First-principles data

formula; symmetry; experimental value; theory; ΔE_f [eV/atom]
InMn2Pd9; #123; -; r2SCAN meta-GGA; -0.40
C12H32Cl2MgN4O6; P-1; -; r2SCAN+rVV10; -0.52
Mn2Ta; #227; Mn2Ta (C14 Laves, MgZn2-type, P63/mmc): formation enthalpy = -43.51 kJ/mol (high-temperature direct synthesis calorimetry); r2SCAN meta-GGA; -0.05
F6Na4Sr; #167; -; r2SCAN meta-GGA; -3.08
Au2Ga2SrY; #164; -; r2SCAN meta-GGA; -0.82
AgMgY3; #63; -; r2SCAN meta-GGA; -0.12
MnSe3Sn; #11; -; r2SCAN+rVV10; -0.59
CaSe4ThTl2; #10; -; r2SCAN+rVV10; -1.51
C2NNb6; #164; -; r2SCAN meta-GGA; -0.74
MoNbRhTi; #99; -; r2SCAN meta-GGA; -0.43
Au17Ba2; #166; -; r2SCAN meta-GGA; -0.31
Ca4InSi3; #25; -; r2SCAN meta-GGA; -0.57
C10H22MnN4O16P4; #2; -; r2SCAN+U+rVV10; -0.94
CuGaO8S2; #12; -; r2SCAN meta-GGA; -1.41
Ag5RhSc6; #65; -; r2SCAN meta-GGA; -0.39
Co4HfSi2; #136; -; r2SCAN meta-GGA; -0.45
C8H8F4I2N2; #14; -; r2SCAN+rVV10; -0.35
Co3Ir12Rh; #123; -; r2SCAN meta-GGA; 0.03
BiCu3O2(SeO3)2Cl; Pmmn; -; r2SCAN+U+rVV10; -1.00
Cs4O5Pa; #79; -; r2SCAN+rVV10; -2.29
CuNiO7P2; #2; -; r2SCAN+U; -2.02
HoRb3Sb2Te6; #12; -; r2SCAN+rVV10; -0.95
Pd4Sb3Sr2Ti; #115; -; r2SCAN meta-GGA; -0.80
Ga3PtRu2Sc3; #189; -; r2SCAN meta-GGA; -0.76
AcP4PaSr2; #10; -; r2SCAN+rVV10; -1.48
AuHf3Pd12; #123; -; r2SCAN meta-GGA; -0.71
Bi2Cs3PuS6; #12; -; r2SCAN+rVV10; -1.28
Ga5Ru6Zn; #65; -; r2SCAN meta-GGA; -0.26
AcGa2O6Sc; #148; -; r2SCAN meta-GGA; -2.87
Ca4GeZn3; #166; -; r2SCAN meta-GGA; -0.35
Pt8Ag; I4/mmm; -; r2SCAN meta-GGA; 0.02
AlInMg; #12; -; r2SCAN meta-GGA; -0.01